Simulation summary

Ta3W3N4 in P4mm; GGA-PBEsol (remark: without LO-TO splitting); highest phonon wavenumber at q = 0 (without LO–TO splitting) 609 cm^-1
defect chalcopyrite ZnGa2Se4 in I-4; GGA-PBE (remark: without LO-TO splitting); highest phonon wavenumber at q = 0 (without LO–TO splitting) 241 cm^-1; vs experiment: highest zone-centre phonon = 259 cm⁻¹ (room-temperature Raman)